According to HSE06, Mg2C3 (space group C2/m) has an E$_{onset}$ (α = 10 μm⁻¹) of 3.519 eV, a 589 nm reflectivity of 22.84 %, an index of refraction at 589 nm of 2.831, an absorption index k at 589 nm of 0.000, an index of refraction at 193 nm of 1.376 and an absorption index k at 193 nm of 1.452.
Experimentally, Cu2SiS3 (Cc) has a band gap of 2.56 eV (powder). At the r²SCAN level, monoclinic Cu$_2$SiS$_3$ (space group Cc) shows a computed energy gap of 1.56 eV.
At the HSE06 level, TaNbAl$_6$ (space group P4/mmm) (1:1 superlattice) shows a volume per atom of 15.7 A^3/atom.
According to PBEsol, Mn$_2$FeGe$_3$ (space group Cmmm) has a formation energy per atom of -0.20 eV/atom.
At the r²SCAN level, MgSnN2 (space group Cm) shows a volume per atom of 14.0 A^3/atom.
According to HSE06, RbScSeS (space group Pm) (3 + 3 superlattice) has a computed energy gap of 2.55 eV.
In the lab, RuSi (phase not stated) shows a formation enthalpy of -84.098 kJ/mol, or -0.43581 eV/atom. According to r²SCAN, B2 ruthenium monosilicide has a formation energy per atom of -0.64 eV/atom.
According to r²SCAN+D3(BJ), TiSeHBr (space group R3m) has a CBM effective mass of 1.24 m_e.